HSE06 run on Te8S (C2) finished: computed smallest direct gap = 1.17 eV
HSE06 run on ThRu₂P₂ (P3₂21, trigonal) finished: computed smallest direct gap = 0.67 eV
HSE06 run on X2-Lu₂SiO₅ (C2/c, monoclinic) finished: computed smallest direct gap = 6.25 eV, computed E_gap with SO coupling = 6.24 eV [experiment: optical gap 6.6 eV (8 K)]
HSE06 run on CdTeO₃ (Pbca, orthorhombic) finished: computed smallest direct gap = 4.79 eV
HSEsol run on P (Cmcm, orthorhombic), nonmagnetic calculation finished: computed smallest direct gap = 2.22 eV, mass per unit volume = 2.38 g/cm³ [experiment: P (black phosphorus, orthorhombic, Cmce): band gap 0.34 eV (direct, approximate); P (yellow (white) phosphorus, I-43m): density 1.82 g/cm³ (293 K)]
HSE06 run on B₂Te₂O₉ (P2/c, monoclinic) finished: computed smallest direct gap = 4.24 eV, mass per unit volume = 3.78 g/cm³
HSE06 run on Ca2BiSbO6 (P21/c) finished: computed smallest direct gap = 4.09 eV
HSE06 run on Ga₂O₂NCl₅ (P1̄, triclinic) finished: computed smallest direct gap = 2.93 eV